Computed values

| formula | space group | system | method | remark | average volume per atom [Å^3/atom] | experimental value |
|---|---|---|---|---|---|---|
| rhombohedral In4NAs3 | R3m, No. 160 | - | HSE06 | - | 25.0 | - |
| Ti2TaW5 | C2/m | - | r²SCAN | - | 16.1 | - |
| tetragonal ordered In0.25Ga0.25Al0.5N | P-42m, No. 111 | biaxial ε∥ = +1%, (001) plane | PBEsol+D3(BJ) | - | 11.8 | - |
| TaW2Mo | Immm | at 4 GPa | HISS | - | 15.9 | - |
| hexagonal GaAl2N3 | P63mc, No. 186 | - | PBEsol | - | 10.8 | - |
| 3R-WS2 | - | at 3 GPa | rev-vdW-DF2 | - | 17.0 | WS2 (R3m) at ambient pressure: volume 17.74 Å³/atom (diffraction) |
| trigonal CaMn2P2 | P-3m1, No. 164 | -0.75% uniaxial strain parallel to [0001] | TPSS | doubtful | 16.7 | - |
| CsCoS2 | Immm | -3.6% uniaxial strain along [001] | PBEsol | - | 25.2 | - |